Computed values

* BaSrNCl (R3m), neutral Ba vacancy, 28-atom cell: r²SCAN calculated width of the largest electronic gap close to E<sub>F</sub> 1.489 eV, calculated energy gap between occupied and unoccupied states 0.477 eV
* TiBrCl (Cm): LDA (remark: doubtful: it includes the strain energy of another functional's geometry) ΔH<sub>mix</sub> relative to TiCl<sub>2</sub> (R3m) and TiBr<sub>2</sub> (R3m) 5.105 meV per atom
* Hf<sub>5</sub>Co<sub>2</sub>Sb (Fmmm): PBEsol+DMFT largest persistent d-electron local moment in the paramagnet 0.105 μB, largest instantaneous d-shell magnetic moment 1.456 μB
* hexagonal MoSi<sub>2</sub>: rSCAN average volume per atom 13.3 Å3/atom [measured: MoSi2 (I4/mmm): volume 13.42 Å³/atom (diffraction)]
* Pd<sub>6</sub>AuCu<sub>2</sub>Sn<sub>3</sub> (Pmmm), neutral Cu on the Sn site (next to 2 Au, 2 Cu and 8 Pd), 24 atoms per supercell, pure elements as reference: r²SCAN formation energy E<sub>f</sub> 0.48 eV
* 2H-TaS<sub>2</sub>, freestanding sheet, layer count 4: r²SCAN electron work function 6.08 eV [measured: TaS2 (P63/mmc): work function 5.6 eV]
* (001)-oriented In<sub>2</sub>S<sub>2</sub>Se surface (C2/c), 14.9-Å-thick slab: PBEsol electron affinity (EA) 5.59 eV
* Ba2Se3 (P-1), (010) surface, 14.7 Å film: PBEsol electron affinity (EA) 2.04 eV